DFT results

According to RPBE, rhombohedral germanium monosulfide (GeS) [R3m, rhombohedral] ((0001) biaxial strain, ε = -1.5%) (remark: doubtful: it relaxed to a cell whose proportions differ from the given one's by over 8%) has a volume of 22.8 Å3/atom. Measurements on unstrained GeS (Pnma) find a volume of 20.48 Å³/atom (diffraction).
At the vdW-DF-cx level, tetragonal O5 Sn1 W1 [I4mm, tetragonal] shows a volume of 19.0 Å3/atom.
According to rigid-ion Morse (force field), ZnO [F-43m] (+1.6% uniaxial strain along [111]) has a volume of 11.7 Å3/atom. As measured, unstrained ZnO (P63mc) has a volume of 11.80 Å³/atom (diffraction).
According to rigid-ion Morse (force field), monoclinic Ge1 O6 Si2 [C2, monoclinic] has a volume of 13.7 Å3/atom.
At the r2SCAN+D3(BJ)-ATM level, cubic aluminum phosphide shows a volume of 20.4 Å3/atom.
According to PBEsol, SnGeSi10 [Cm] (+1.2% biaxial strain in the (001) plane) has a volume of 21.7 Å3/atom.
At the PET-OMat-S (machine-learned potential) level, SnMg [Fm-3m] shows a volume of 27.0 Å3/atom.
At the PET-OMAD-S (machine-learned potential) level, rhombohedral As2 Na1 Sn2 [R-3m, rhombohedral] ((0001) biaxial strain, ε = +1.5%) shows a volume of 26.0 Å3/atom. In the lab, unstrained As2 Na1 Sn2 (R-3m) shows a volume of 25.55 Å³/atom (diffraction).
At the PBEsol level, GeHf3O8 [C2] shows a volume of 27.5 Å3/atom.
According to PBE, cubic C6 Mn20 Mo3 [Fm-3m, cubic] has a volume of 10.0 Å3/atom.
At the GFN1-xTB (tight binding) level, trigonal Mo2 S1 Se7 W2 [P3m1, trigonal] shows a volume of 19.0 Å3/atom.
At the PBEsol level, pyrite-type CdSe2 [Pa-3] (+2% biaxial strain in the (001) plane) shows a volume of 24.5 Å3/atom.